formula	space group	case	method	remark	top zone-centre optical mode [cm^-1]	lab value
scheelite-type zirconium silicate	-	+1.6% (001) biaxial strain	r2SCAN	without LO-TO splitting	860	unstrained ZrSiO4 (I41/a): highest zone-centre phonon 887 cm⁻¹ (298 K, Raman)
Ag₃Sb	Pmmn	+2.25% biaxial strain in (010), no Poisson relaxation	PBEsol	without LO-TO splitting	132	-
SrCaTi2N4	P4mm	-	PBEsol	without LO-TO splitting	822	-
Ba₂LaNbO₆	C2/m	+2% strain applied along the [100] axis	LC-ωPBE	without LO-TO splitting	803	-
Sn₆SiO₈	F-43m	under 10 GPa pressure	HISS	without LO-TO splitting	960	-
AlSiCN	P3m1	-	PET-OMAD-S (machine-learned potential)	without LO-TO splitting	788	-
Cd₂Sn₂As₂BiSb	C2	under 2 GPa pressure	SevenNet-l3i5+D3(BJ) (machine-learned potential)	doubtful: it relaxed to a cell whose proportions differ from the given one's by over 8%; without LO-TO splitting	210	-
Fr₅CuO₂S	P4/mmm	-	r2SCAN	without LO-TO splitting	616	-